First-principles data

Compound	Symmetry	Case	measured	Functional	Remark	Result
Ti₄InN₂S	P6̄m2	-	-	r²SCAN+SOC	-	density of electronic states g(E) within roughly 0.2 eV on either side of the Fermi level 0.531 states/eV per atom
SnGe₃Pb₆	I4̄m2	+1.5% biaxial strain in the (001) plane	-	BLYP	-	density of electronic states g(E) within roughly 0.2 eV on either side of the Fermi level 0.239 states/eV per atom
FeGaAl	P4₂/mmc	-	-	SevenNet-l3i5 (machine-learned potential)	not the ground state	single-crystal elastic constant C44 58.96 GPa; Poisson's ratio (Voigt–Reuss–Hill average) 0.284; longitudinal wave velocity of the polycrystalline aggregate 6.035 km s⁻¹; transverse acoustic velocity v_T in polycrystalline form 3.315 km s⁻¹; Debye temperature from elastic wave velocities 441.9 K
Pb₂CoSbO₆	Fm3̄m	-	-	M06-SX	-	maximum spin magnetic moment on a single atom 3.211 μ_B
LiGaCl₄ (lithium tetrachlorogallate)	I4̄	-	-	PET-MAD-S 1.6 (machine-learned potential)	-	ΔH_f -1.62 eV per atom
MgZn₅	P6̄2m	-	-	r²SCAN	-	atomic volume 15.4 Å^3/atom
La₂FeHgO₆	R3̄	R-3 order with 57% unlike pairs	-	r²SCAN	doubtful: the cells may be in different spin or electronic states, so their differences needn't come from the stated change	density of electronic states g(E) within roughly 0.4 eV on either side of the Fermi level 0.362 states/eV per atom; spin polarization ratio near the Fermi energy -43.09 %; maximum spin magnetic moment on a single atom 2.322 μ_B
Ag₂GeS₃	Cmc2₁	-1.2% uniaxial strain along [010]	-	r²SCAN	-	E(ε) − E(0) 0.441 meV atom⁻¹; uniaxial stress (tension positive) -0.503 GPa
CsSiH	P2₁/m	-	-	PBEsol	-	ΔH_f -0.13 eV per atom
Zn₂GaMg	Pmma	-	-	PBEsol	without LO-TO splitting	ω_max(Γ) 264 1/cm
La₃Co₂Sn₇	Cmmm	-	-	PBEsol	-	density of electronic states g(E) within roughly 0.4 eV on either side of the Fermi level 0.624 states/eV per atom
MgZr₃C₂	P6₃/mmc	-	-	HSE06	-	density of electronic states g(E) within roughly 0.4 eV on either side of the Fermi level 0.394 states/eV per atom
In₃Ga₄SbAs₆	Cm	-2% biaxial strain in the (001) plane	-	r²SCAN	-	maximum first-shell Ga–neighbour separation r_max 2.604 Å; lattice strain Δd/d_0 of the (001) planes 1.203 %
Ta₂MoCoIr₂Si₃	Amm2	-	-	MACE-MPA-0 (machine-learned potential)	without LO-TO splitting	ω_max(Γ) 381 1/cm
Ti₃TaC₃	Cmcm	-1.6% biaxial strain in the (010) plane	-	PBEsol	-	density of electronic states g(E) within roughly 0.4 eV on either side of the Fermi level 0.341 states/eV per atom; E(ε) − E(0) 9.870 meV atom⁻¹; average in-plane stress (σ_xx + σ_yy)/2 (tensile > 0) -9.105 GPa
Co₇CuN₂	P4/mmm	-	-	LAK	-	calculated electronic band gap 0.00 eV
RuCo₂NiGe₄	Pm	-	-	PBEsol	-	density of electronic states g(E) within roughly 0.2 eV on either side of the Fermi level 0.468 states/eV per atom; spin polarization ratio near the Fermi energy -25.69 %; maximum spin magnetic moment on a single atom 0.526 μ_B
BaSrLaTaO₆	Cm	-	-	rMS-RPBEl	-	threshold energy for strong absorption (10 per micrometer) 4.718 eV; R(589 nm) 13.69 %; optical constant n at 589 nm 2.175; imaginary part of the refractive index at 589 nm 0.000; optical constant n at 193 nm 2.366; imaginary part of the refractive index at 193 nm 1.274
Ba₂UP₂O₁₀	C2/m	+2.25% biaxial strain in the (100) plane, other dimensions held	-	HSE06	-	calculated electronic band gap 4.31 eV
Ag₂Zn₂AlGaS₆	P1	-	-	HSE06	-	density 4.177 g/cm^3; mean nearest-neighbour distance 2.314 Å; unit-cell parameter a 6.762 Å; unit-cell edge length b 6.767 Å; c-axis length 6.840 Å; avg. NN distance at the S site (4 neighbors) 2.399 Å
Hf₂FeAl	P4/mmm	spins 120° spiral	-	PBEsol	doubtful	magnetic moment 0.00 μ_B/atom
CrRh₄	I4/m	-2% biaxial strain in the (001) plane	-	r²SCAN	-	magnetic moment 0.35 μ_B/atom
Co6InGa3Al2	Cm	-	-	PBEsol	-	atomic volume 11.9 Å^3/atom
L12 Fe₃Ga	-	+1.5% uniaxial strain along [111], other dimensions held	-	LDA (VWN)	-	magnetic moment 1.70 μ_B/atom
Ta2Zn	Fmmm	-	-	PBEsol	-	atomic volume 16.5 Å^3/atom
SrCaSnPbTe₄	P2/m	+3% uniaxial strain along [010]	-	BLYP	-	calculated E_g (direct) 1.272 eV
Ga₃Al₃N₄As₂	P3m1	on the lattice of Ga3Al3N4P2	-	SCAN	-	density of electronic states g(E) within roughly 0.4 eV on either side of the Fermi level 0.106 states/eV per atom
BaLiP	P6₃/mmc	-	-	HSE06	-	calculated electronic band gap 1.64 eV
Li₂InBS₄	I4̄	-	-	PET-OMAD-S (machine-learned potential)	-	atomic volume 18.5 Å^3/atom
γ-trititanium pentoxide	C2/c	-3.6% uniaxial strain along [100]	unstrained Ti3O5 (C2/c): volume = 10.68 Å³/atom (300 K, diffraction)	GFN1-xTB (tight binding)	-	atomic volume 9.3 Å^3/atom
RhNi₇	Fm3̄m	-	-	PBEsol	-	B_0 230 GPa
Cs₃O₄F	I4/mmm	at 4 GPa	-	r²SCAN	-	ΔV/V_0 -12.48 %